{"formula": "La₂VOs₂B₂", "sg": "C2/c, No. 15", "xc": "PBE", "formation energy from the elements [eV/atom]": -0.24}
{"formula": "Ga₄Se₃S", "sg": "P3m1, No. 156", "xc": "r2SCAN+D3(BJ)", "formation energy from the elements [eV/atom]": -0.71}
{"formula": "Zr2SeTe3", "sg": "P3m1", "xc": "PET-OMat-S (machine-learned potential)", "remark": "doubtful: it includes the strain energy of another functional's geometry", "formation energy from the elements [eV/atom]": -0.89}
{"formula": "CsSn₂Br₅", "sg": "I4/mcm, No. 140", "xc": "PET-OMAD-S (machine-learned potential)", "formation energy from the elements [eV/atom]": -1.19}
{"formula": "SnGeF₂I₂", "sg": "R3̄m, No. 166", "xc": "LDA", "formation energy from the elements [eV/atom]": -1.39}
{"formula": "CuBiH₄", "sg": "Cmmm, No. 65", "xc": "rev-vdW-DF2", "formation energy from the elements [eV/atom]": 0.51}
{"formula": "BiPb₂TaO₆", "sg": "Fm3̄m, No. 225", "xc": "RPBE", "remark": "doubtful: it includes the strain energy of another functional's geometry", "formation energy from the elements [eV/atom]": -1.50}
{"formula": "In₂NbSbO₈", "sg": "Cm, No. 8", "xc": "r2SCAN+D3(BJ)", "remark": "doubtful: it includes the strain energy of another functional's geometry", "formation energy from the elements [eV/atom]": -2.03}
{"formula": "CGeSi₄", "sg": "Imm2, No. 44", "xc": "PBE", "remark": "doubtful: it includes the strain energy of another functional's geometry", "formation energy from the elements [eV/atom]": 0.28}
{"formula": "ScGeSbTe₄", "sg": "P2, No. 3", "xc": "PBEsol", "formation energy from the elements [eV/atom]": -0.39}
{"formula": "GaAlN2", "sg": "Pmn21", "xc": "r2SCAN", "formation energy from the elements [eV/atom]": -1.11}
{"formula": "Sn₂MgO₃", "sg": "Cmm2, No. 35", "xc": "LDA", "formation energy from the elements [eV/atom]": -1.90}
{"formula": "Cd6S4SeTe", "sg": "P3m1", "xc": "MACE-MPA-0 (machine-learned potential)", "formation energy from the elements [eV/atom]": -0.59}
{"formula": "SrCaRu2O6", "sg": "I-42m", "xc": "PBE", "formation energy from the elements [eV/atom]": -1.77}
{"formula": "WSeTe", "sg": "P3̄m1, No. 164", "case": "P-3m1 order with 25% unlike pairs", "xc": "PBE+D3(BJ)", "formation energy from the elements [eV/atom]": -0.30}
{"formula": "beta-PdCu", "xc": "LDA", "formation energy from the elements [eV/atom]": -0.10, "measured": "formation enthalpy -25.3 kJ/mol"}